DFT results

Task: estimate the r2SCAN+U fit to orders result for CrNaF6 [No. 148].
Answer: magnon bandwidth by the fit to orders 5 meV, Curie-Weiss temperature by the fit to orders 5 K and spin-wave stiffness by the fit to orders 8 meV Å²

Task: estimate the r2SCAN result for BaPbC2N4 [No. 166].
Answer: density 4.66 g/cm³, energy above competing phases 65 meV/atom and cohesive energy 5.31 eV/atom

Q: What does r2SCAN give for Ca3Ir3ZnGe4 [R3m] (no spin)?
A: The formation energy is -0.63 eV/atom.

Task: estimate the r2SCAN+rVV10 result for InCl [No. 198].
Answer: net magnetic moment 0.00 μB/atom

Task: estimate the r2SCANh result for Zr2HgO4F2 [No. 12].
Answer: calculated least direct gap 5.20 eV, density 7.12 g/cm³ and energy above competing phases 92 meV/atom

Q: What does r2SCAN+U give for Fe3AlO8H4 [No. 6]?
A: The volume is 8.4 Å³/atom.

Q: What does r2SCAN give for CuPtB [No. 70]?
A: The density is 11.81 g/cm³, the cohesive energy is 5.32 eV/atom and the states at Fermi level is 0.12 per eV per atom.

Task: estimate the r2SCAN result for RuLaCa5Ba2 [No. 63].
Answer: formation energy -0.06 eV/atom

Q: What does r2SCAN give for LaLuSe2 [Fd-3m]?
A: The calculated band gap is 0.00 eV.

Task: estimate the r2SCAN result for PtHf3N [No. 129].
Answer: formation energy -1.19 eV/atom

Task: estimate the PBE result for HfReBN [Cmcm].
Answer: bulk modulus 299 GPa

Task: estimate the HSE06 result for V2KO5 [No. 9].
Answer: calculated least direct gap 3.16 eV

Q: What does r2SCAN give for MgHfSn [P63/mmc]?
A: The largest atomic moment is 0.47 μB, the magnetisation is 0.16 T, the size of the spin polarisation at Fermi level is 39 % and the lead of parallel spins over the best other order is 32.5 meV per magnetic atom.

Q: What does PBE give for LiCdRe3N6 [R3]?
A: The formation energy is -0.13 eV/atom.

Q: What does r2SCAN give for Ni2Ca12Sb3 [No. 139]?
A: The volume is 30.2 Å³/atom.

Task: estimate the r2SCAN+rVV10 result for GaZn2AsTe2 [No. 31].
Answer: volume 26.1 Å³/atom

Task: estimate the r2SCAN result for Na2MgSi [P63/mmc].
Answer: density 1.74 g/cm³ and cohesive energy 2.22 eV/atom

As measured, PtPdMn2 (alloy, P4/mmm) has an ordered moment of 4.09 μB (for Mn, 296 K, neutron powder diffraction).
Task: estimate the r2SCAN result for PtPdMn2 [No. 47].
Answer: largest atomic moment 4.07 μB, magnetisation 0.00 T, size of the spin polarisation at Fermi level 0.0 % and lead of parallel spins over the best other order -185 meV per magnetic atom

In the lab, MnO2 (phase not stated) shows a density of 5.03 g/cm³ (given as specific gravity).
Q: What does r2SCAN+U give for MnO2 [Fd-3m]?
A: The density is 4.40 g/cm³ and the energy above competing phases is 67 meV/atom.

Q: What does r2SCAN give for TiTa2C2 [R-3m]?
A: The formation energy is -0.85 eV/atom.

Q: What does r2SCAN+rVV10 give for Mg3Gd [No. 225]?
A: The density is 3.91 g/cm³, the energy above competing phases is -19 meV/atom, the cohesive energy is 2.53 eV/atom and the states at Fermi level is 0.36 per eV per atom.

Task: estimate the HSE06 result for HfTh2Te7 [No. 11].
Answer: calculated band gap 1.07 eV

Task: estimate the r2SCAN+rVV10 result for Sc2TlF7 [No. 65].
Answer: net magnetic moment 0.00 μB/atom

Task: estimate the r2SCAN result for Mg4BaGeAs2 [No. 123].
Answer: volume 24.4 Å³/atom

Task: estimate the HSE06 result for ordered Mg2.5Zn0.5As2 [No. 156].
Answer: calculated least direct gap 1.51 eV

Task: estimate the r2SCAN+rVV10 result for Ti2MgS4 [No. 160].
Answer: density 3.01 g/cm³, energy above competing phases 83 meV/atom, cohesive energy 5.02 eV/atom and states at Fermi level 0.29 per eV per atom

When HBO2 (I, cubic, P-43n) is measured, the density is 2.486 g/cm³.
Task: estimate the r2SCAN result for HBO2 [Pna21].
Answer: density 2.70 g/cm³ and cohesive energy 5.45 eV/atom

Task: estimate the r2SCAN result for CsTaS3 [P63mc].
Answer: electronic permittivity by r2SCAN 5.50

Q: What does r2SCAN give for YIn2 [P63/mmc]?
A: The volume is 25.2 Å³/atom.

Task: estimate the r2SCAN+rVV10 result for Cs2GeClF5 [No. 107].
Answer: formation energy -2.82 eV/atom

Q: What does r2SCAN give for GaZn2Ba2Ge [No. 59]?
A: The density is 5.35 g/cm³, the energy above competing phases is 34 meV/atom and the states at Fermi level is 0.54 per eV per atom.

Q: What does r2SCAN give for Ba2(CO3)(TeO3) [Pm]?
A: The volume is 17.0 Å³/atom.